r2SCAN meta-GGA gives Mn1 Rb2 S4 Sn1 (No. 121) a density of 3.632 g/cm³, a mean distance to the nearest neighbour of 2.654 Å, a lattice constant a of 8.059 Å, a lattice constant c of 6.656 Å and a mean distance from the Rb site to its 10 nearest neighbours of 3.436 Å.
DFT (PBEsol) predicts that CuAl (P4mm) has a density of states within about 0.2 eV of the Fermi level of 0.307 states/eV per atom.
PET-OMAD-S (machine-learned potential) gives ω-Nb (P6/mmm) (+3% uniaxial strain along [1-100]) (remark: without LO-TO splitting) a highest zone-center phonon frequency of 175 cm⁻¹.
r2SCAN meta-GGA predicts that Na2 Pt1 Se2 (No. 36) (uniaxial [010] strain of +1.2%) has an energy relative to the unstrained cell of 0.347 meV/atom and a uniaxial stress, positive in tension of 0.402 GPa.
HSE06+BSE predicts that LaH2Br (R-3m) (at 4.5 GPa) (remark: doubtful) has a binding energy of the lowest direct exciton of 0.476 eV, an energy of the lowest bright exciton of 3.290 eV and a refractive index at 589 nm with excitons of 2.417.
DFT (PBEsol) gives La2 Mn2 O3 S2 (No. 139) (remark: not the ground state) a net magnetic moment of 0.86 μB per atom.
Measurements on CuGaS2 (I-42d) find a highest zone-centre phonon of 372 cm⁻¹ (chalcopyrite, Raman spectroscopy). HSE06 hybrid DFT predicts that chalcopyrite CuGaS₂ (remark: without LO-TO splitting) has a highest zone-center phonon frequency of 364 cm⁻¹.
r2SCAN meta-GGA gives Au1 Cl6 In1 Li2 (No. 146) a formation energy of -1.39 eV per atom.